DFT results

Within r²SCAN-L, orthorhombic UAu$_{2}$ (space group Cmmm) (remark: doubtful: the cells may be in different spin or electronic states, so their differences needn't come from the stated change) is found to have a density of states within about 0.4 eV of the Fermi level of 1.072 states/eV per atom and a largest spin moment on one atom of 2.675 μB. In experiments on UAu2 (P6/mmm), the ordered moment is 1 μB (for U, 2 K, magnetometry and neutron diffraction).

rhombohedral IrCu$_{6}$ (space group R-3m) (+1% uniaxial strain along [0001], other dimensions held) was studied in DFT-PBEsol, where its density of states within about 0.2 eV of the Fermi level equals 0.411 states/eV per atom, its energy relative to the unstrained cell equals 1.041 meV/atom and its uniaxial stress, positive in tension equals 3.299 GPa.

Within BEEF-vdW, Pd7Ag (space group Fm-3m) is found to have a bulk modulus of 135 GPa.

Within rev-vdW-DF2, nitronium nitrate (nitrogen(V) oxide) (at 0.5 GPa) (remark: doubtful) is found to have a hole mass (harmonic mean over directions) of 3.021 m_e.

tetragonal SrAg$_{2}$Si$_{2}$ (space group I4/mmm) (-2% biaxial strain in the (001) plane) was studied in DFT-r2SCAN, where its calculated band gap equals 0.00 eV.

Within DFT (LDA), hexagonal tantalum diboride (+2.4% uniaxial strain along [11-20]) is found to have a density of states within about 0.2 eV of the Fermi level of 0.333 states/eV per atom and a mean Fermi velocity of 8.625 10⁵ m/s.

tetragonal Zn$_{3}$HfSnO$_{7}$ (space group I4mm) was studied in MACE-MPA-0 (machine-learned potential), where its formation energy equals -1.63 eV/atom.

Within DFT-PBEsol, hexagonal NbCoGa (space group P-62m) (on the lattice of NbCoSn) is found to have a mean distance to the nearest neighbour of 2.575 Å and a mean distance from the Ga site to its 12 nearest neighbours of 2.832 Å.

Within AK13, triclinic C$_{3}$H$_{7}$PO$_{2}$ (space group P-1) (at 4 GPa) is found to have a hole mass (harmonic mean over directions) of 2.971 m_e.

Sb2Te3 (space group P-3m1) was studied in SCAN+rVV10, where its calculated band gap equals 0.23 eV. In the lab, Sb2Te3 (rhombohedral tetradymite-type, R-3m) shows a band gap of 0.26 eV (4.2 K, tunnelling spectroscopy).

Within DFT-HSE06, orthorhombic Ta$_{5}$Nb$_{4}$ (space group Fmmm) (-2.25% uniaxial strain along [010], other dimensions held) is found to have a calculated band gap of 0.00 eV.

Within DFT-r2SCAN, orthorhombic CV$_{2}$ (-1% uniaxial strain along [100]) is found to have a lattice constant a of 4.469 Å, a lattice constant b of 5.769 Å, a lattice constant c of 5.015 Å, a density of 5.851 g/cm³, a mean distance to the nearest neighbour of 2.003 Å and a shortest distance from V to its first shell of neighbours of 2.003 Å. When CV2 (Pbcn) is measured, a = 4.57, b = 5.742, c = 5.026 Å (diffraction, on the paper's own axes). When unstrained CV2 (phase not stated) is measured, the density is 5.75 g/cm³ (specific gravity).

trigonal GaInN$_{2}$ (space group P-3m1) was studied in SCAN+rVV10, where its calculated smallest direct gap equals 1.038 eV. Experimentally, In0.5Ga0.5N (alloy, wurtzite, P63mc) has a band gap of 1.75 eV (film, 295 K, optical absorption).

triclinic C$_{10}$H$_{12}$N$_{2}$Te$_{4}$ (space group P-1) was studied in DD-r²SCANH, where its calculated smallest direct gap equals 3.257 eV.

tetragonal TiTa$_{5}$Al$_{2}$ (space group P-4m2) (on the lattice of TiMo5Al2) was studied in DFT-HSE06, where its density of states within about 0.2 eV of the Fermi level equals 0.805 states/eV per atom.

Within r²SCAN+D3(BJ), triclinic As$_{4}$SO$_{7}$ (space group P-1) (at 6 GPa) (remark: doubtful) is found to have a hole mass (harmonic mean over directions) of 1.162 m_e.